SiC in Cm, Ga_Si defect (site 5 of 5), substitution level 1/15 / DFT (LDA) / density of states within about 0.4 eV of the Fermi level: 0.063 states/eV per atom
ordered Sn0.25Si0.75C in P3m1 / DFT-PBE / calculated band gap: 1.10 eV
NaLiNb2O6 in R3, neutral Na vacancy, 40-atom cell / DFT-PBE / mean outward shift of the defect site's first shell of neighbours: 0.064 Å / largest shift of a host atom: 0.088 Å
diaspore (HAlO2) in Pnma, (010) facet, film thickness 5.7 Å / DFT-PBE / ionization energy: 7.20 eV
InAl2P3 in Imm2, (010) facet, film thickness 5.9 Å / DFT-PBEsol / electron affinity: 5.22 eV
WReO6 in Cmmm, neutral O vacancy (site 6 of 6), 24-atom cell, from the pure elements / DFT-r2SCAN / defect formation energy: 4.05 eV
Zr3O in P6322 / DFT-PBE (remark: doubtful: it includes the strain energy of another functional's geometry) / energy of formation: -1.40 eV/atom
BaSrHf2O6 in Cmmm / DFT-PBE / volume: 14.5 Å³/atom
CoNi3Al4 in Im-3m / DFT (LDA) (remark: doubtful) / energy of mixing from CoAl and NiAl in the Pm-3m structure: 17.32 meV/atom
AlNbO4 in Pbcn / r²SCAN+D3(BJ) / energy of formation: -3.10 eV/atom
CuSbPCl in P3m1, ultrathin sheet, thickness of 4 layers / PBE+D3(BJ) / mean distance to the nearest neighbour: 2.524 Å / height between the outermost atoms: 24.88 Å / mean spacing of the layers: 6.932 Å
ordered Hf0.5Ti1.5N in Amm2, (010) facet, film thickness 3.5 Å / DFT-r2SCAN / mean distance to the nearest neighbour: 2.053 Å / distance between the film's outermost nuclei: 2.583 Å / shortest distance between two atoms: 2.013 Å
wurtzite CdSe in P63mc, neutral H interstitial, 36-atom cell / DFT-PBEsol / largest shift of a host atom: 0.539 Å
Ni2RhTe4 in C2/m / DFT-PBEsol / density: 8.556 g/cm³ / mean distance to the nearest neighbour: 2.575 Å / lattice constant a: 12.46 Å / lattice constant b: 3.978 Å / lattice constant c: 6.636 Å / β of the conventional cell: 120.4 °
ordered Sc0.5Al0.5N in Pmmm, neutral V_Sc defect, biaxial ε_∥ = +1.6% in (100) ({110} in cubic indices), 64 atoms/cell, μ_i from the pure elements / DFT-PBEsol / defect formation energy: 9.17 eV
SrMn2O4 in C2/c, Zn_Mn defect (site 1 of 2), substitution level 1/8 / DFT-PBE / substitution energy: 2.14 eV
4H(b)-TaSe2, neutral V_Ta defect (site 2 of 2), Se-rich environment, 36 atoms per supercell / PET-OMat-S (machine-learned potential) (remark: doubtful: it includes the strain energy of another functional's geometry) / defect formation energy: 1.59 eV
ordered MgS0.5Se0.5 in P3m1, (11-20) facet, film thickness 6.2 Å / HSE06@PBE / calculated band gap: 3.89 eV
SiCO4 in C2221, N_O defect (site 1 of 2), 12.5% N-doped / DFT-PBE (remark: doubtful) / calculated gap between filled and empty levels: 0.900 eV
CuPt-ordered InGaSb2 in R3m, Sn substituting for Sb (next to 3 Ga and 1 In), 1 in 14 / MACE-MPA-0 (machine-learned potential) / substitution energy: 0.35 eV
SrCu2Ga in R-3m, (11-20) facet, film thickness 8.5 Å / PBE+D3(BJ) / density of states within about 0.2 eV of the Fermi level: 0.681 states/eV per atom
Ti2SnGeO8 in Immm, (010) facet, film thickness 9.8 Å / DFT-PBE (remark: doubtful: it includes the strain energy of another functional's geometry) / surface energy: 0.98 J/m2
WS2 in P63/mmc, ultrathin sheet, thickness of 4 layers / DFT (LDA) / ionization energy: 5.31 eV; vs experimental value: WS2 (R3m): ionisation energy = 5.74 eV (film, 1 layer)
Be4NiSi in F-43m, neutral Be_Si defect, 24-atom simulation cell, with respect to the elemental phases / DFT-PBEsol / defect formation energy: -0.86 eV
Zn5S3Se2 in R3m, (11-20) surface, 7.7 Å film / DFT-PBEsol / electron affinity: 3.62 eV
rock-salt TiN in Fm-3m, neutral Ti vacancy, 32-atom cell, Ti-rich / PET-MAD-S 1.6 (machine-learned potential) / defect formation energy: 3.27 eV
MgZn5O6 in P31m / rigid-ion Morse (force field) / volume: 11.7 Å³/atom
monoclinic KO3Cl, (010) facet, film thickness 5.6 Å / DFT-r2SCAN / calculated band gap: 6.21 eV; vs experimental value: bulk KO3Cl (P21/m): band gap = 8.0 eV (reflection and photoemission yield spectra)
Li5Mg in P-6m2 / DFT-PBEsol / calculated band gap: 0.00 eV
TiSnSe4 in P2/m, ultrathin sheet, 1-layer / r²SCAN+rVV10 / density of states within about 0.2 eV of the Fermi level: 0.185 states/eV per atom
Re2MoO9 in Cmmm, neutral V_O defect (site 4 of 4), 24-atom simulation cell, with respect to the elemental phases / DFT-PBE (remark: doubtful) / defect formation energy: 3.15 eV
FeCoNi in I4mm / DFT-PBEsol / lattice constant a: 2.452 Å / lattice constant c: 10.64 Å / density: 9.003 g/cm³ / mean distance to the nearest neighbour: 2.451 Å / shortest distance between two atoms: 2.450 Å